Simulation summary

With DFT (r2SCAN), we obtain for cubic Cr3Ir (space group Pm-3n, #223) (under uniaxial strain of -1.6% in the [110] direction) a V/N of 12.1 Å³/atom. Experiment gives unstrained Cr3Ir (Pm-3n) a volume of 12.71 Å³/atom (diffraction).
Calculations on monoclinic InGaSTe (space group Pm, #6) (+1.6% (001) biaxial strain) with DFT (PBE) yield a V/N of 31.6 Å³/atom.
With DFT (PBEsol), we obtain for InLiO (space group P-42m) a V/N of 16.4 Å³/atom.
Calculations on tetragonal Zr3GeO8 (space group I-42m, #121) with PET-MAD-S 1.6 (machine-learned potential) yield a V/N of 11.0 Å³/atom. In experiments on it, the volume is 10.91 Å³/atom (diffraction).